DFT results

formula & symmetry & case & theory & remark & result & observed \\
\hline
defect chalcopyrite zinc aluminum selenide & - & - & r²SCAN+rVV10 & - & volume per atom 23.8 Å^3/atom & volume 23.58 Å³/atom (diffraction) \\
NaLi₂Ag & P4/mmm & - & DFT-LDA & - & volume per atom 19.1 Å^3/atom & - \\
cadmium tellurate (CdTeO₄) & P2₁/c & - & r²SCAN+rVV10 & - & theoretical band gap 1.14 eV & - \\
Ge, doped with 10^19.75 cm⁻³ Ga, grown at 900 °C & - & - & r²SCAN & in holes, at the solubility limit & doping limit in cm⁻³ (log10) 20.94 & - \\
Tl₃PaS₄ & I4̄3m & - & r²SCAN+rVV10 & - & magnetic moment 0.00 Bohr magnetons per atom & - \\
langbeinite-type K₂Mg₂Be₃F₁₂ & - & - & r²SCAN+U, scaled to measurement & - & Mn²⁺ emission energy (r2SCAN+U) 2.12 eV & - \\
(011̄2)-oriented Ni₂Ga₂Si surface & P3̄m1 & - & learned potential, on a structure that it relaxed and DFT didn't & - & adsorption energy of atomic carbon with the structure optimized and evaluated by a machine-learning potential 2.98 eV; adsorption energy of atomic oxygen with the structure optimized and evaluated by a machine-learning potential 0.02 eV; MLIP adsorption energy difference (C minus O) at MLIP-optimized geometries 2.95 eV & - \\
PrPt & Pnma & - & r2SCAN meta-GGA & - & density 11.37 g cm⁻³; E_hull (compound itself excluded from the hull) -99 meV per atom; N(E_F) 0.52 per eV per atom & - \\
ZrBeSi & P63/mmc & (10-13) surface & r²SCAN+rVV10 & - & surface energy σ 2.52 J/m² & - \\
NbWSeS₃ & Pm & - & optB86b-vdW & - & theoretical band gap 0.00 eV & - \\
ThCo2GeSi & I4mm & (001) surface & RPBE & - & nitrogen adsorption energy calculated with the RPBE functional -1.27 eV & - \\
CaMn₄Al₈ & I4/mmm & - & r2SCAN meta-GGA & - & site magnetic moment (max.) 2.83 Bohr magnetons; J_s 0.00 T; absolute value of the spin polarization at E_F 0.0 %; energy change from FM to the most stable non-FM ordering -15 meV per magnetic atom & - \\